Sr$_{4}$CuCrO$_{6}$ (Cmcm) | PBE+U | enthalpy of formation -2.51 eV atom⁻¹
GeSi$_{8}$C (Imm2) | PET-OMAD-S (machine-learned potential) | enthalpy of formation 0.15 eV atom⁻¹
CuScF$_{4}$ (R$\bar{3}$m) | PBEsol | enthalpy of formation -2.77 eV atom⁻¹
4H-tin disulfide | PBE+D3 | enthalpy of formation -0.43 eV atom⁻¹ [lab value: SnS2 (P-3m1): formation enthalpy = -167.4 kJ/mol (298 K)]
wurtzite boron phosphide | LAK | enthalpy of formation -0.48 eV atom⁻¹ [lab value: BP (cubic, F-43m): formation enthalpy = -27.6 kcal/mol (298 K)]
rock salt niobium monocarbide (Fm$\bar{3}$m) | SevenNet-0 (machine-learned potential) | enthalpy of formation -0.52 eV atom⁻¹ [lab value: formation enthalpy = -138 kJ/mol (298 K)]
FeTi (Pm-3m) | rSCAN (remark: doubtful: it includes the strain energy of another functional's geometry) | enthalpy of formation -0.23 eV atom⁻¹ [lab value: formation enthalpy = -45 kJ/mol (at 298 K, by solution calorimetry)]
WS3 (P4/mbm) | vdW-DF-C09 (remark: doubtful: it includes the strain energy of another functional's geometry) | enthalpy of formation -0.32 eV atom⁻¹
PbSn9 (C2) | PBE+D3 (remark: doubtful: it includes the strain energy of another functional's geometry) | enthalpy of formation 0.03 eV atom⁻¹
Li$_{5}$Bi (R32) | PBE | enthalpy of formation -0.28 eV atom⁻¹
Sr$_{4}$AlTaO$_{8}$ (C2/m) | r²SCAN | enthalpy of formation -3.25 eV atom⁻¹
Bi$_{2}$InSb$_{3}$Se$_{9}$, nanosheet | revPBE (remark: doubtful: it includes the strain energy of another functional's geometry) | enthalpy of formation -0.30 eV atom⁻¹